Ba3 Lu2 S6 [#139]; DFT (PBEsol); cell volume per atom 28.2 A^3/atom
Al2 Ga2 N3 P1 [#8]; SCAN+rVV10; cell volume per atom 12.8 A^3/atom
CaLa2O4 [Fd-3m]; r²SCAN+D3(BJ); cell volume per atom 18.5 A^3/atom
A15 V3Si [#223], +1.6% strain applied along the [111] axis; AM05; cell volume per atom 12.6 A^3/atom; vs lab value: unstrained V3Si (Pm-3n): volume 13.03 Å³/atom (diffraction)
As1 Au1 Ca1 [#187], +3% strain applied along the [1-100] axis; hybrid DFT (HSE06); cell volume per atom 23.2 A^3/atom
Al1 Cu1 Hf1 Zn1 [#216]; r²SCAN+SOC; cell volume per atom 15.3 A^3/atom
Ta6O [C2/m], +1.2% biaxial strain in the (001) plane; SevenNet-0 (machine-learned potential); cell volume per atom 16.8 A^3/atom
Ag1 Au2 Ge1 Sr1 [#44]; PET-MAD-S 1.6 (machine-learned potential); cell volume per atom 22.2 A^3/atom
C1 La5 [#166]; SG4; cell volume per atom 30.5 A^3/atom
anatase HfO2 [#141], at 12 GPa; DFT (PBEsol); cell volume per atom 13.0 A^3/atom; vs lab value: HfO2 (P21/c) at ambient pressure: volume 11.53 Å³/atom (diffraction)
Hf1 N4 Ti3 [#47]; r²SCAN+SOC; cell volume per atom 10.1 A^3/atom
4H-Ag [#194]; hybrid DFT (HSE06); cell volume per atom 17.8 A^3/atom; vs lab value: volume 18.04 Å³/atom (diffraction)
SmRh3C [Pm-3m]; DFT (r2SCAN) (remark: doubtful: the cell isn't fully relaxed); cell volume per atom 14.7 A^3/atom
Br1 Ca1 Cs1 I3 Rb1 [#44]; MS-B86bl; cell volume per atom 51.8 A^3/atom
Ag1 In2 [#129]; DFT (PBEsol); cell volume per atom 22.1 A^3/atom; vs lab value: Ag1 In2 (I4/mcm): volume 22.17 Å³/atom (diffraction)
rhombohedral WS2, -2.4% strain applied along the [1-100] axis; HSE06+D3; cell volume per atom 17.8 A^3/atom; vs lab value: unstrained WS2 (R3m): volume 17.74 Å³/atom (diffraction)
Ir1 O6 Pb1 Ru1 [#149], at 8 GPa; DFT (PBEsol); cell volume per atom 12.2 A^3/atom
Be2 Cd1 S3 Se1 Te2 Zn3 [#1]; r²SCAN+SOC; cell volume per atom 21.8 A^3/atom
As1 Ba1 Ge1 Rh2 [#107]; DFT (r2SCAN); cell volume per atom 21.6 A^3/atom
F6 N1 O2 V1 [#65], at 2 GPa; HSE06+D3(BJ); cell volume per atom 11.8 A^3/atom
Te1 Zn1, -2.4% strain applied along the [110] axis; CHGNet 0.3.0+D3(BJ) (machine-learned potential); cell volume per atom 28.2 A^3/atom; vs lab value: unstrained Te1 Zn1 (F-43m): volume 28.22 Å³/atom (diffraction)
B2 Ga1 Sb3 [#156]; PET-OMAD-S (machine-learned potential); cell volume per atom 20.9 A^3/atom
Ag1 Co1 Nb1 Ni3 [#160]; DFT (PBEsol); cell volume per atom 12.2 A^3/atom
Al1 Se2 Sn1 [#140]; AM05; cell volume per atom 25.9 A^3/atom